Calculated properties

| Compound | Space group | System | Functional | Remark | Result | expt. |
|---|---|---|---|---|---|---|
| calcium fluoroberyllate | I4₁/a, No. 88 | +3.6% shear strain between [110] and [001] | DFT (r2SCAN) | - | theoretical Eg 9.06 eV | - |
| B2 VRu | - | - | DFT (PBEsol) | - | volume per atom 13.1 Å³/atom | volume 13.50 Å³/atom (diffraction) |
| K₂PbBi₂ | Ibam, No. 72 | - | rev-vdW-DF2 | - | ΔHf -0.18 eV per atom | - |
| In3Li | Pm-3m | on the lattice of In3Ga | DFT (r2SCAN) | - | unscreened plasma energy averaged over polarisation directions 8.720 eV; directionally averaged resistivity–mean free path product 8.816 10⁻¹⁶ Ω m² | - |
| Ca₃TaN₃ | Cmcm, No. 63 | - | DFT (PBEsol) | - | ΔHf -1.16 eV per atom | - |
| InAl₂Se₃ | C2/m, No. 12 | - | rVV10 | - | ΔHf -0.62 eV per atom | - |
| Ni₇Ge | Fm3̄m, No. 225 | +3.6% biaxial strain in the (001) plane, other dimensions held | PET-OMat-S (machine-learned potential) | - | strain energy 33.04 meV per atom; average of the two in-plane principal stresses (tension taken as positive) 12.18 GPa | - |
| VMoC2 | R3m | - | hybrid DFT (HSE06) | - | volume per atom 9.5 Å³/atom | - |
| Sc₃MgGa₂ | P4/mmm, No. 123 | - | hybrid DFT (HSE06) | - | ΔHf -0.46 eV per atom | - |
| Ir₂Si₃ | P6₃/mmc, No. 194 | - | DFT (PBEsol) | without LO-TO splitting | highest phonon wavenumber at q = 0 (without LO–TO splitting) 380 cm⁻¹ | - |
| BSiAsN₄ | R3, No. 146 | - | DFT (PBEsol) | - | lowest zone-centre optic mode frequency (negative when imaginary) 98.44 cm⁻¹ | - |
| MgZn2PBr3 | Pm | - | GW (G₀W₀@r²SCAN) | - | theoretical minimum direct band gap 3.484 eV | - |